CoTiSi (P21/m) | r²SCAN | net magnetization: 0.003 T | electron spin polarisation at ε_F: -6 %
MoMnFe (Imma) | r²SCAN | net magnetization: 0.34 T | electron spin polarisation at ε_F: -17 %
CuMgGd (P-62m) | r²SCAN | net magnetization: 1.43 T | electron spin polarisation at ε_F: 7 %; vs observed: saturation moment per atom = 2.433 μB (powder, 3 K, vibrating-sample magnetometry at 80 kOe)
C14H8CuN4S2 (C2/c) | r2SCAN+rVV10 | net magnetization: 0.035 T
Ta2FeRh9 (P4/mmm) | r²SCAN | net magnetization: 0.27 T | electron spin polarisation at ε_F: 12 %
CrZnLiF6 (P-31c) | r2SCAN+U | net magnetization: 0.37 T
Nb2La2O5Se2 (I4/mmm) | r²SCAN | net magnetization: 0.083 T | electron spin polarisation at ε_F: 54 %
GaRhVTi (F-43m) | r²SCAN | net magnetization: 0.61 T
PdCa6Ge2 (P-62m) | r²SCAN | net magnetization: 0.010 T | electron spin polarisation at ε_F: 0.0 %
FeCo2Ge (P4/mmm) | r²SCAN | net magnetization: 1.49 T | electron spin polarisation at ε_F: 43 %; vs observed: FeCo2Ge (Fm-3m): saturation moment per atom = 1.39 μB (at 4.2 or 5 K)
PuLi2Br6 (P-31c) | r2SCAN+rVV10 | net magnetization: 0.18 T
O3-type NaCrS2 (R-3m) | r²SCAN | net magnetization: 0.49 T
TaAmSr2O6 (P21/c) | r²SCAN | net magnetization: 0.48 T
CoPt3 (R-3m) | r²SCAN | net magnetization: 0.61 T | electron spin polarisation at ε_F: -32 %; vs observed: CoPt3 (Pm-3m): saturation magnetisation = 0.377 T
ZnRhNi2 (Cmmm) | r²SCAN | net magnetization: 0.23 T | electron spin polarisation at ε_F: -27 %
MnLaC (P4/nmm) | r2SCAN+rVV10 | net magnetization: 0.39 T | electron spin polarisation at ε_F: -28 %
K3AcNp2Te6 (C2/m) | r2SCAN+rVV10 | net magnetization: 0.20 T
RbCuGaF6 (C2) | r2SCAN+U | net magnetization: 0.080 T
Cs2Cd3ZnF12 (R-3m) | r²SCAN | net magnetization: 0.071 T | electron spin polarisation at ε_F: -94 %
Zn2Rh3Ni (Cmmm) | r²SCAN | net magnetization: 0.36 T | electron spin polarisation at ε_F: 1 %
Ni2Pd6Au (C2/m) | r²SCAN | net magnetization: 0.32 T | electron spin polarisation at ε_F: -66 %
Ba4Sr (R-3m) | r²SCAN | net magnetization: 0.008 T | electron spin polarisation at ε_F: 24 %
Ta2Ni3Zn (P63/mmc) | r²SCAN | net magnetization: 0.26 T | electron spin polarisation at ε_F: 18 %
Cu2MnAl Heusler alloy (Fm-3m) | r²SCAN | net magnetization: 0.86 T | electron spin polarisation at ε_F: -9 %; vs observed: saturation magnetisation = 0.912 T (low temperature, T to 0 K)
Cu2Mn3O8 (C2) | r2SCAN+U | net magnetization: 0.62 T
Ti2Mn6Ca7SrO20 (P1) | r2SCAN+U | net magnetization: 0.40 T | electron spin polarisation at ε_F: 100 %
PbAg3Cl8 (Cm) | r2SCAN+rVV10 | net magnetization: 0.082 T | electron spin polarisation at ε_F: -45 %
Na3Mn2PuS6 (C2/m) | r²SCAN | net magnetization: 0.62 T | electron spin polarisation at ε_F: 100 %
Fr3PoF8 (I-42m) | r²SCAN | net magnetization: 0.045 T | electron spin polarisation at ε_F: 28 %
Pt7Pd2 (P-31m) | r²SCAN | net magnetization: 0.11 T | electron spin polarisation at ε_F: -15 %
CuAg3F8 (C222) | r2SCAN+U | net magnetization: 0.12 T
Yb2CoS2O14Te2 (P-1) | r2SCAN+U | net magnetization: 0.039 T